## CsCl-type caesium iodide (No. 221)
revPBE results
bulk modulus: 7 GPa
measured: bulk modulus 12.6 GPa (295 K, average of room-temperature measurements in Landolt-Börnstein)

## akermanite dicalcium magnesium disilicate
r2SCAN+D4 results
static permittivity: 10
measured: static permittivity 8 (along c, 295 K, capacitance)

## kesterite CZGeSe
revPBE+D3 results
volume: 21 Å³ per atom
measured: Cu2ZnGeSe4 (I-42m): volume 21.73 Å³/atom (diffraction)

## dicobalt boride (No. 140)
vdW-DF3-opt2 results
lattice constant a: 4.924 Å
lattice constant c: 4.230 Å
measured: a = 4.997, c = 4.213 Å (tetragonal I4/mcm, 0 K)